DFT results

At the hybrid DFT (HSE06) level, B2AsP in Pmc21 shows a calculated band gap of 1.50 eV. At the hybrid DFT (HSE06) level, GaN in P42/mnm shows a calculated band gap of 3.19 eV. In experiments on GaN (P63mc), the band gap is 3.34 eV. At the hybrid DFT (HSE06) level, Sc2SiO5 in P21/c shows a calculated band gap of 5.98 eV. According to GW (G0W0@r²SCAN), CdAlBS4 in I-4 has a calculated band gap of 4.53 eV. At the r²SCAN+U level, Mn15O16 in Immm shows a calculated band gap of 0.88 eV. At the evGW0 level, Sr3PdO4 in P2/m shows a calculated band gap of 2.06 eV. According to DFT (r2SCAN), Ni7CuGeSi3 in Pm has a calculated band gap of 0.00 eV. According to hybrid DFT (HSE06), BaGa12O19 in P63mc has a calculated band gap of 4.09 eV.